Computed values

Formula, Space group, Case, observed, Theory, Volume [Å³ per atom]
KCu₄As₂, R-3m, biaxially strained by +1.5% in the (0001) plane, -, PW91, 19
fluorite-type CoSi₂, Fm-3m, biaxially strained by -1.6% in the (110) plane, unstrained CoSi2 (Fm-3m): volume 12.87 Å³/atom (diffraction), DFT-LDA, 12
Ti₃MoSi₄, Pm, +1% [010] uniaxial strain, -, GGA-PBE, 15
Co, Fm-3m, spins antiparallel between neighbouring (111) planes, Co (Fm-3m): volume 11.17 Å³/atom (diffraction), GGA-PBEsol, 10
PtNiGe₂, P2₁/m, biaxially strained by +1.5% in the (001) plane, -, optB88-vdW, 16
CsCl-type TiOs, -, -, volume 14.61 Å³/atom (diffraction), vdW-DF-cx, 14
CdHgAsBr, R3m, -3.6% [0001] uniaxial strain, -, GGA-PBE, 32
InGaAsSb, Pmm2, -1.5% biaxial strain in the (010) plane, -, PET-OMat-S (machine-learned potential), 29